Computed values

With CHGNet 0.3.0 (machine-learned potential), we obtain for the (101) surface of CsCuF3 in P4/mbm (8.4 Å film) a surface energy σ of 0.21 J/m².

Measurements on bulk ZrTiO4 (alloy, Pbcn) find a band gap of 3.65 eV (diffuse reflectance at room temperature). Calculations on the (110) surface of tetragonal zirconium titanate (ZrTiO4) in I4_1md, No. 109 (7.1 Å slab) with HSE yield a calculated energy gap of 4.32 eV.

Calculations on the (0001) surface of rhombohedral cobalt (Co) in R-3m, No. 166 (6.7 Å slab) with r²SCAN+rVV10 yield a magnetization M of 1.88 μB per atom.

Calculations on a Hf substitutional on Ti (Hf_Ti) (next to 3 C) in rhombohedral Ti5Al2C2N in R-3m, No. 166 (1 in every 20 substituted) with vdW-DF-cx (remark: doubtful: it includes the strain energy of another functional's geometry) yield a substitutional energy of 0.36 eV.

With r²SCAN, we obtain for the neutral S vacancy (V_S) (next to 1 Ag, 1 Sc and 2 Zr) in orthorhombic ScAgZrS4 in Imma, No. 74 (28-atom supercell, elemental reference states) a ΔE_f of 3.57 eV.

With GGA-PBEsol, we obtain for a W substitutional on Nb (W_Nb) (site 3 of 3) in monoclinic Ti2Nb4N3 in Cm, No. 8 (1 in every 12 substituted) an electronic DOS in a window of about ±0.4 eV centered on the Fermi energy of 0.403 states/eV per atom.

With r²SCAN, we obtain for a sheet of VSe2 in P63/mmc (2 layers) an electronic DOS in a window of about ±0.2 eV centered on the Fermi energy of 0.345 states/eV per atom, a spin polarisation near the Fermi level of 62.76 % and a maximum site-projected spin moment of 1.271 Bohr magnetons.

With DFT-LDA, we obtain for neutral Br on the Cl site (Br_Cl) in a sheet of ZrBrCl (36-atom host supercell) (remark: doubtful) a CBM depth below vacuum of 3.22 eV.

Calculations on tetragonal VPd3Cu2 in P4/mmm, No. 123 with GGA-PBEsol yield an elastic tensor component C33 of 236.3 GPa, an elastic tensor component C44 of 113.2 GPa, a polycrystalline Poisson's ratio ν (Hill average) of 0.335, a speed of sound (longitudinal, polycrystalline) of 5.297 km/s, a polycrystalline shear wave velocity of 2.637 km/s and an elastic-constant Debye temperature T_D of 372.6 K.

Calculations on orthorhombic La2Y2PtCu3 in Pmm2, No. 25 with GGA-PBEsol yield an E_form of -0.42 eV/atom.

With GGA-PBEsol, we obtain for monoclinic Nb4Ru in C2/m, No. 12 an average volume per atom of 16.5 Å^3/atom.

Calculations on the (11-20) surface of trigonal Hg2Zn2S3Te in P3m1, No. 156 (4.0 Å slab) with HISS (remark: doubtful: it includes the strain energy of another functional's geometry) yield a surface energy σ of 0.10 J/m².

Calculations on rhombohedral BaPdAgZn in R3m, No. 160 with OFR2 (remark: doubtful: it includes the strain energy of another functional's geometry) yield an E_form of -0.39 eV/atom.

With HSE, we obtain for the (100) surface of tetragonal SrMnSi in P4/nmm, No. 129 (7.9 Å slab) an electronic DOS in a window of about ±0.2 eV centered on the Fermi energy of 0.268 states/eV per atom, a spin polarisation near the Fermi level of 21.84 % and a maximum site-projected spin moment of 3.359 Bohr magnetons.

With HSE, we obtain for the neutral O vacancy (V_O) in trigonal SrRuTeO6 in P312, No. 149 (27-atom supercell, elemental reference states) a ΔE_f of 2.94 eV.

Experiment gives Na4SnSe4 (tetragonal) a band gap of 2.17 eV (single crystal). With PBEsol+D3(BJ), we obtain for tetragonal Na4SnSe4 in P-42_1c, No. 114 a calculated energy gap of 1.45 eV.

Calculations on a Se substitutional on S (Se_S) (site 4 of 4) in monoclinic Zr2TiVS8 in P2/m, No. 10 (1 in every 16 substituted) with rVV10 yield an electronic DOS in a window of about ±0.4 eV centered on the Fermi energy of 0.297 states/eV per atom, a spin polarisation near the Fermi level of 66.40 %, a total magnetic moment per cell of 2 Bohr magnetons and a maximum site-projected spin moment of 1.282 Bohr magnetons.

Calculations on the (111) surface of Ni6In2C in Fm-3m (8.6 Å film) with HISS (remark: doubtful: it includes the strain energy of another functional's geometry) yield a surface energy σ of 1.63 J/m².

Calculations on tetragonal Au4GaSnSb2 in I4/mmm, No. 139 with HSE yield a calculated energy gap of 0.00 eV.

With r²SCAN, we obtain for Ni6CuAl5 in C2/m a lattice parameter a of 7.021 angstrom, a unit cell dimension b of 12.03 angstrom and a lattice constant c of 4.005 angstrom.

With SCAN+rVV10, we obtain for trigonal Li3CeAs2 in P-3m1, No. 164 an electronic DOS in a window of about ±0.4 eV centered on the Fermi energy of 0.291 states/eV per atom, a spin polarisation near the Fermi level of 89.52 % and a maximum site-projected spin moment of 0.957 Bohr magnetons.

With HSE, we obtain for a Si substitutional on Ga (Si_Ga) in hexagonal CaAg3Ga2 in P6/mmm, No. 191 (1 in every 12 substituted) an electronic DOS in a window of about ±0.4 eV centered on the Fermi energy of 0.333 states/eV per atom.

Calculations on cubic Fe12Si3Ge in Pm-3m, No. 221 with MS2 yield a maximum site-projected spin moment of 2.481 Bohr magnetons.

Calculations on a Ge substitutional on As (Ge_As) in tetragonal Pt5GaAs in P4/mmm, No. 123 (1 in every 4 substituted) with HSE yield an electronic DOS in a window of about ±0.4 eV centered on the Fermi energy of 0.172 states/eV per atom.